Calculations on InTe (No. 225) with r2SCAN+rVV10 yield a density of 6.77 g/cm³, an E_coh per atom of 2.95 eV atom⁻¹ and a density of states at the Fermi level of 0.476 per eV per atom. When InTe (tetragonal, I4/mcm) is measured, the density is 6.29 g/cm³. Calculations on Li2AgAsSe4 (No. 82) with HSE06 yield a theoretical E_gap of 1.89 eV. Calculations on MnS2 (No. 58) with HSE06 yield a HSE06 band gap of 0.97 eV. Experiment gives MnS2 (Pa-3) a band gap of 2.0 eV (approximate value quoted from Zhou et al.). Calculations on TaCo8 (No. 139) with r²SCAN yield a maximum local moment m_max of 1.71 μ_B, a magnetization of 1.35 T, an abs(P(E_F)) of 71 % and a lowest energy among non-FM spin configurations, referenced to FM of 117 meV per magnetic atom. Calculations on FeNi3B2 (No. 42) with r²SCAN yield a G of 107 GPa and an E-modulus of 282 GPa. With HSE06, we obtain for BaSrTc2O6 (No. 123) a maximum local moment m_max of 1.60 μ_B and a lowest energy among non-FM spin configurations, referenced to FM of -389 meV per magnetic atom. With r2SCAN+U, we obtain for V2O3F (Cmcm) a density of 4.32 g/cm³ and an energy above the lowest-energy combination of other phases of -1 meV/atom. Experimentally, V2O3F (rutile, P42/mnm) has a density of 4.57 g/cm³ (X-ray density, X-ray cell). With PBE, we obtain for ScFe6Ge4As2 (No. 191) a formation energy per atom of -0.26 eV atom⁻¹. Calculations on AgAuF4 (No. 140) with HSE06 yield a cell volume per atom of 15.8 Å^3/atom. Measurements on it find a volume of 15.12 Å³/atom (diffraction). Calculations on GdMg (No. 123) with r²SCAN yield a cell volume per atom of 28.3 Å^3/atom. In experiments on GdMg (Pm-3m), the volume is 27.96 Å³/atom (diffraction). With r²SCAN, we obtain for Re5Os2B4 (R-3m) an incompressibility of 379 GPa. With r2SCANh, we obtain for NaLi3TiO4 (No. 23) a theoretical E_gap of 6.28 eV. Calculations on CeOs2Ir2B4 (No. 77) with PBE yield a maximum local moment m_max of 0.31 μ_B, a magnetization of 0.03 T, an abs(P(E_F)) of 55 % and a lowest energy among non-FM spin configurations, referenced to FM of 1 meV per magnetic atom. With HSEsol, we obtain for SmAgTe2 (P-3m1) (remark: 4f levels left out) a theoretical E_gap of 0.87 eV. Calculations on Na2S (No. 189) (compare: structure) with PBEsol against the same structure yield a PBEsol energy relative to the lower-energy structure in its trial report of 35 meV/atom. With PBE, we obtain for Y3FeO6 (No. 36) a density of 5.14 g/cm³, an energy above the lowest-energy combination of other phases of 15 meV/atom and an E_coh per atom of 6.62 eV atom⁻¹. Calculations on HoAl3 (No. 194) with PBE yield a G of 40.4 GPa and an E-modulus of 102 GPa. Calculations on Cs2NaGaI6 (No. 225) with r2SCAN+rVV10 yield a density of 4.58 g/cm³, an energy above the lowest-energy combination of other phases of 97 meV/atom and an E_coh per atom of 2.61 eV atom⁻¹. Calculations on Zr4NiGa (I422) with r²SCAN yield a net magnetization of 0.00 μ_B/atom. Calculations on Rb2Be2Si2O7 (Pnn2) with r²SCAN yield a cell volume per atom of 14.7 Å^3/atom. Calculations on Ag2SiP2 (I-42d) with r²SCAN yield a density of 5.53 g/cm³, an energy above the lowest-energy combination of other phases of -15 meV/atom and an E_coh per atom of 3.55 eV atom⁻¹. With r²SCAN, we obtain for Co5NiPt2 (No. 38) a density of 12.87 g/cm³, an energy above the lowest-energy combination of other phases of 0 meV/atom, an E_coh per atom of 5.07 eV atom⁻¹ and a density of states at the Fermi level of 0.60 per eV per atom. With r2SCAN+rVV10, we obtain for SnAs2Te4 (No. 166) a net magnetization of 0.00 μ_B/atom. With r²SCAN, we obtain for EuYON (No. 129) a maximum local moment m_max of 6.56 μ_B, a magnetization of 0.00 T, an abs(P(E_F)) of 0.0 % and a lowest energy among non-FM spin configurations, referenced to FM of -5 meV per magnetic atom.